Q: What does GGA-PBE give for SnSTe (space group R3m, no. 160)?
A: The V/N is 28.5 Å3/atom.

Task: estimate the GGA-PBEsol result for ordered Zr0.5Hf0.5Si (space group P21/m, no. 11).
Answer: crystal density 7.960 g/cm³, mean nearest-neighbour distance 2.578 Å, lattice parameter a 5.243 Å, lattice parameter b 3.766 Å, c 6.887 Å and angle β between the conventional lattice vectors a and c 90.17 °

Task: estimate the PBE+D3(BJ) result for ordered BiSbS1.5Se1.5 (space group R3m, no. 160) (P = 4 GPa).
Answer: lattice parameter a 3.942 Å, c 53.32 Å, crystal density 6.905 g/cm³, mean nearest-neighbour distance 2.752 Å, d_min(Sb–first shell) 2.655 Å and d_max from Sb to its first coordination shell 2.921 Å

Q: What does HSE give for Mg4Te3Se (space group P-43m)?
A: The theoretical minimum direct band gap is 2.886 eV.

Q: What does HSE06@PBE give for ordered Al0.5In1.5O3 (space group R3, no. 146) ((10-10)-plane biaxial strain: -2%)?
A: The theoretical minimum direct band gap is 3.266 eV.

Task: estimate the optB88-vdW result for Ge2Sb2Te5 (space group Cm, no. 8).
Answer: V/N 33.4 Å3/atom

Task: estimate the GGA-PBEsol result for La4Pb3 (space group I-43d, no. 220).
Answer: crystal density 8.401 g/cm³, mean nearest-neighbour distance 3.250 Å, lattice parameter a 9.764 Å and average distance from the Pb site to its 8 nearest neighbors 3.383 Å
As measured, it has a = 9.819 Å (diffraction).

Task: estimate the GGA-PBEsol result for a 2D sheet of PdNb2S3Se3 (remark: doubtful).
Answer: work function 5.45 eV

Q: What does EAM (force field) give for B2 NiAl (space group Pm-3m, no. 221) (remark: without LO-TO splitting)?
A: The highest phonon wavenumber at q = 0 (without LO–TO splitting) is 274 1/cm.

Task: estimate the PBE+D3(BJ) result for TaMo3S8 (space group Imm2) (+0.5% uniaxial strain along [010]).
Answer: near-Fermi-level density of states (DOS, window half-width ≈ 0.4 eV) 0.230 states/eV per atom, E_strain 0.024 meV per atom and σ (uniaxial, tension positive) 0.337 GPa

Q: What does GGA-PBE give for a 2D sheet of CrPSe4 (in the CrPS4 lattice)?
A: The maximum site-projected spin moment is 2.664 μB.

Q: What does PBE+D3(BJ) give for Mg2AsI (space group R3m)?
A: The electron band mass is 0.16 mₑ.